MACE-MPA-0 (machine-learned potential) predicts that Ti$_{2}$V$_{2}$Si$_{3}$Pd in Pm (under uniaxial strain of +1% in the [001] direction) has an atomic volume of 15 Å³ per atom.

MACE-MPA-0 (machine-learned potential) predicts that ordered Al$_{0.5}$Ga$_{0.5}$P$_{0.5}$Sb$_{0.5}$ in Pm has an arithmetic mean of the Voigt and Reuss shear moduli of 32.63 GPa, an E$_{VRH}$ of 84.02 GPa, a Poisson's ratio (Hill) of 0.287, a calculated Vickers hardness (empirical relation) of 4.928 GPa, an aggregate compressional wave velocity V$_{P}$ of 5.118 km s⁻¹ and a transverse sound velocity v$_{t}$ of the polycrystalline aggregate of 2.796 km s⁻¹.

SevenNet-l3i5 (machine-learned potential) predicts that WMoRu$_{3}$Co$_{3}$ in Pm has an incompressibility of 273 GPa.

PBE gives a nanosheet of VNbS$_{4}$ (uniaxial ε = -1% along the shortest lattice translation) a D(E) averaged from about 0.2 eV below to about 0.2 eV above E$_{F}$ of 0.435 states/eV per atom, a spin polarization near the Fermi level of -25.22 %, a largest on-site spin moment of 1.004 μ_B, a strain energy of 0.945 meV atom⁻¹ and a uniaxial stress (tension positive) of -0.899 N/m.

As measured, GaN (F-43m) has a highest zone-centre phonon of 552 cm⁻¹. GFN1-xTB (tight binding) gives zinc-blende gallium mononitride (remark: without LO-TO splitting) a highest-frequency Γ mode without LO–TO splitting of 409 cm^-1.

PBE gives InGaAsBi in Pmm2 (+2.4% equibiaxial strain in (100)) an a of 4.309 Å, a unit-cell parameter b of 4.581 Å, a unit-cell parameter c of 6.536 Å, a ρ$_{calc}$ of 6.029 g cm⁻³, an average nearest-neighbor distance ⟨d$_{NN}$⟩ of 2.676 Å and a minimum first-shell distance around As of 2.579 Å.

r2SCAN+D3(BJ) gives WReS$_{2}$Se$_{2}$ in P-6m2 a ρ$_{calc}$ of 8.408 g cm⁻³, an average nearest-neighbor distance ⟨d$_{NN}$⟩ of 2.457 Å, an a of 3.293 Å, a unit-cell parameter c of 12.45 Å and an average nearest-neighbor distance at the 6-coordinate W site of 2.529 Å.

GW (G0W0@LDA) predicts that ordered In$_{0.5}$Al$_{0.5}$Sb in P-4m2 (pressure: 4 GPa) has a theoretical smallest valence-to-conduction band gap at the same k-point of 1.575 eV.